DFT results

Calculations on HgSnSeTe in P3m1 with rVV10 yield a near-Fermi-level density of states (DOS, window half-width ≈ 0.2 eV) of 0.254 states/eV per atom.

Calculations on Nb4W2CoNi in R-3m (-1% biaxial strain in the (0001) plane) with r2SCAN yield a near-Fermi-level density of states (DOS, window half-width ≈ 0.2 eV) of 0.857 states/eV per atom, an electron spin polarization in an energy window around E_F of 1.31 %, a largest single-site spin moment (m_max) of 1.607 μ_B, an E(ε) − E(0) of 4.389 meV atom⁻¹ and a half-trace of the in-plane stress tensor (compression negative) of -3.775 GPa.

With PBEsol, we obtain for TaCu in P4/mmm a near-Fermi-level density of states (DOS, window half-width ≈ 0.2 eV) of 0.848 states/eV per atom and a mean Fermi speed of 4.951 10⁵ m/s.

Calculations on Ta4Pd in I4/m (at 10 GPa) with HSE06 yield a near-Fermi-level density of states (DOS, window half-width ≈ 0.2 eV) of 0.665 states/eV per atom.

Calculations on NiAs-type IrSn in P63/mmc with LDA (VWN) yield a near-Fermi-level density of states (DOS, window half-width ≈ 0.2 eV) of 0.392 states/eV per atom and a mean Fermi speed of 7.753 10⁵ m/s.

Calculations on MgSn3 in Pm-3m (in the unit cell of LaSn3) with LDA (VWN) (remark: doubtful) yield a near-Fermi-level density of states (DOS, window half-width ≈ 0.2 eV) of 0.553 states/eV per atom and a mean Fermi speed of 7.518 10⁵ m/s.

With r2SCAN, we obtain for MgInSnSb in P4mm (uniaxial [001] strain of -0.75%) (remark: doubtful) a near-Fermi-level density of states (DOS, window half-width ≈ 0.2 eV) of 0.368 states/eV per atom and a mean Fermi speed of 10.09 10⁵ m/s.

With r2SCAN, we obtain for Fe2ScO in I41/amd (on the lattice of Fe2InO) a near-Fermi-level density of states (DOS, window half-width ≈ 0.2 eV) of 0.803 states/eV per atom and a largest single-site spin moment (m_max) of 2.459 μ_B.

Calculations on GdMnTiSn2 in I-4m2 with PBEsol (remark: not the ground state; doubtful) yield a near-Fermi-level density of states (DOS, window half-width ≈ 0.2 eV) of 0.658 states/eV per atom, an electron spin polarization in an energy window around E_F of -12.98 % and a largest single-site spin moment (m_max) of 6.912 μ_B.

With r2SCAN, we obtain for Sc2ZrPd in P4/mmm a near-Fermi-level density of states (DOS, window half-width ≈ 0.2 eV) of 1.064 states/eV per atom, a mean Fermi speed of 3.093 10⁵ m/s, a G_Hill of 39.42 GPa, a Hill-averaged Young's modulus of 102.9 GPa, a C11 of 156.3 GPa and a C12 of 58.58 GPa.

With r2SCAN, we obtain for Gd3Ni3AlGa2 in Amm2 a near-Fermi-level density of states (DOS, window half-width ≈ 0.2 eV) of 0.691 states/eV per atom, an electron spin polarization in an energy window around E_F of 2.64 % and a largest single-site spin moment (m_max) of 6.887 μ_B.

With PBEsol+D3(BJ), we obtain for Ba2LiAg3In4 in P-4m2 a near-Fermi-level density of states (DOS, window half-width ≈ 0.2 eV) of 0.732 states/eV per atom.

With r2SCAN, we obtain for Hf2InTe4 in P2/m (uniaxial [010] strain of +1%) a near-Fermi-level density of states (DOS, window half-width ≈ 0.2 eV) of 0.399 states/eV per atom, an E(ε) − E(0) of 0.694 meV atom⁻¹ and a σ_uniaxial (tensile > 0) of 0.611 GPa.

Calculations on HfAlIr2 in Fm-3m with OFR2 yield a near-Fermi-level density of states (DOS, window half-width ≈ 0.2 eV) of 0.885 states/eV per atom and a mean Fermi speed of 3.301 10⁵ m/s.

Calculations on FeRh4ZnIn2 in P4/mmm with PBEsol yield a near-Fermi-level density of states (DOS, window half-width ≈ 0.2 eV) of 0.294 states/eV per atom, an electron spin polarization in an energy window around E_F of -37.87 %, a largest single-site spin moment (m_max) of 3.217 μ_B, a MCA energy (positive for easy-axis anisotropy) of -0.013 meV atom⁻¹, a K_MCA (> 0 for an easy axis) of -0.145 MJ/m³ and an orbital moment m_orb of the most strongly magnetic element of 0.071 μ_B.

With r2SCAN, we obtain for ErIrSi3 in I4mm (uniaxial [001] strain of -0.8%) a near-Fermi-level density of states (DOS, window half-width ≈ 0.2 eV) of 1.105 states/eV per atom, an electron spin polarization in an energy window around E_F of -78.93 %, a largest single-site spin moment (m_max) of 2.568 μ_B, an E(ε) − E(0) of 0.650 meV atom⁻¹ and a σ_uniaxial (tensile > 0) of -1.473 GPa.

With WC, we obtain for In2Se in Fmm2 a near-Fermi-level density of states (DOS, window half-width ≈ 0.2 eV) of 0.335 states/eV per atom and a mean Fermi speed of 6.922 10⁵ m/s.

Calculations on Ti2BiAs in R-3m with r2SCAN+rVV10 yield a near-Fermi-level density of states (DOS, window half-width ≈ 0.2 eV) of 0.638 states/eV per atom and a mean Fermi speed of 2.694 10⁵ m/s.

Calculations on Cr7Ga3 in C2/m (uniaxial [010] strain of +3%) with PBEsol (remark: doubtful) yield a near-Fermi-level density of states (DOS, window half-width ≈ 0.2 eV) of 0.476 states/eV per atom, an electron spin polarization in an energy window around E_F of -21.03 %, a largest single-site spin moment (m_max) of 1.959 μ_B, an E(ε) − E(0) of 6.296 meV atom⁻¹ and a σ_uniaxial (tensile > 0) of 5.617 GPa.

Calculations on rutile VO2 in P4_2/mnm with PBEsol+SOC yield a near-Fermi-level density of states (DOS, window half-width ≈ 0.2 eV) of 0.512 states/eV per atom, a largest single-site spin moment (m_max) of 1.031 μ_B and a maximum absolute m_orb over all atomic sites of 0.023 μ_B.

With vdW-DF-C09, we obtain for CaPtGa6 in P4/mmm a near-Fermi-level density of states (DOS, window half-width ≈ 0.2 eV) of 0.277 states/eV per atom.

With MGGAC, we obtain for RhSn2 in I4/mcm ((001) plane strained biaxially by +1%) a near-Fermi-level density of states (DOS, window half-width ≈ 0.2 eV) of 0.361 states/eV per atom.

Calculations on beta-MoNi4 (uniaxial [110] strain of -0.75%) with r2SCAN yield a near-Fermi-level density of states (DOS, window half-width ≈ 0.2 eV) of 0.984 states/eV per atom, an E(ε) − E(0) of 0.510 meV atom⁻¹ and a σ_uniaxial (tensile > 0) of -1.672 GPa.

With N12-SX, we obtain for W4Nb5 in P-3m1 a near-Fermi-level density of states (DOS, window half-width ≈ 0.2 eV) of 0.662 states/eV per atom.

Calculations on Ba2Ag4CuGe3 in P-4m2 with WC yield a near-Fermi-level density of states (DOS, window half-width ≈ 0.2 eV) of 0.436 states/eV per atom.

Calculations on UCu2Si2 in P4/nmm ((100) plane strained biaxially by +3%) with optB88-vdW yield a near-Fermi-level density of states (DOS, window half-width ≈ 0.2 eV) of 1.339 states/eV per atom, an electron spin polarization in an energy window around E_F of 76.59 % and a largest single-site spin moment (m_max) of 2.092 μ_B. Measurements on unstrained UCu2Si2 (I4/mmm) find an ordered moment of 2 μB (for U, neutron powder diffraction).

Calculations on Ti2Fe3Al in P4/mmm with LDA (remark: doubtful: the average over energy may be far from the value at the Fermi level itself, and can even change the other way) yield a near-Fermi-level density of states (DOS, window half-width ≈ 0.2 eV) of 0.915 states/eV per atom.

Calculations on Ti4MoIr3 in I4/mmm with HSE06 yield a near-Fermi-level density of states (DOS, window half-width ≈ 0.2 eV) of 0.407 states/eV per atom, a C11 of 384.6 GPa, a C12 of 169.6 GPa, a C13 of 158.9 GPa, a C33 of 452.3 GPa and a C44 of 110.7 GPa.

With WC, we obtain for AuAg6 in R-3m (at 2.5 GPa) a near-Fermi-level density of states (DOS, window half-width ≈ 0.2 eV) of 0.279 states/eV per atom.

Calculations on Sc4Ir3 in R-3m (-1% uniaxial strain along [11-20]) with vdW-DF2 yield a near-Fermi-level density of states (DOS, window half-width ≈ 0.2 eV) of 0.552 states/eV per atom.

Calculations on WSe2 in R-3m with LDA yield a near-Fermi-level density of states (DOS, window half-width ≈ 0.2 eV) of 0.289 states/eV per atom.

Calculations on ordered In0.25Ga0.75P0.25Sb0.75 in Pmm2 with SCAN yield a near-Fermi-level density of states (DOS, window half-width ≈ 0.2 eV) of 0.023 states/eV per atom.